formula & symmetry & case & functional & remark & result & measured \\
\hline
GeO₄Zr & P4̄m2 & - & DFT (PBEsol) & doubtful & direction-averaged hole mass m_h (harmonic mean) 1.658 m0 & - \\
ordered CsPbCl₁.₅I₀.₅Br & Pmm2 & - & r2SCAN meta-GGA & - & direction-averaged hole mass m_h (harmonic mean) 0.213 m0 & - \\
ordered WSe₀.₂₅S₁.₇₅ & Cm & -2.4% biaxial strain in the (100) plane, other dimensions held & GFN1-xTB (tight binding) & doubtful & direction-averaged hole mass m_h (harmonic mean) 0.765 m0 & - \\
wurtzite cadmium telluride & P6₃mc & - & revPBE & - & direction-averaged hole mass m_h (harmonic mean) 0.182 m0 & CdTe (F-43m): hole mass 0.72 mₑ (of the heavy hole) \\
GaO₃Sc & I4/mcm & - & DFT (PBEsol) & doubtful & direction-averaged hole mass m_h (harmonic mean) 0.937 m0 & - \\
α-quartz GeO2 & P3221 & -0.75% uniaxial strain along [1-100] & DFT (PBEsol) & doubtful & direction-averaged hole mass m_h (harmonic mean) 5.796 m0 & - \\
Al₂BaO₆Sn & R32 & - & DFT (PBEsol) & - & direction-averaged hole mass m_h (harmonic mean) 1.122 m0 & - \\
silver antimony sulfide (AgSbS₂) & R3m & - & DFT (PBEsol) & - & direction-averaged hole mass m_h (harmonic mean) 0.585 m0; Hill shear modulus 15.50 GPa; Young's modulus E in the Hill approximation 43.09 GPa; C11 81.18 GPa; C12 42.24 GPa & - \\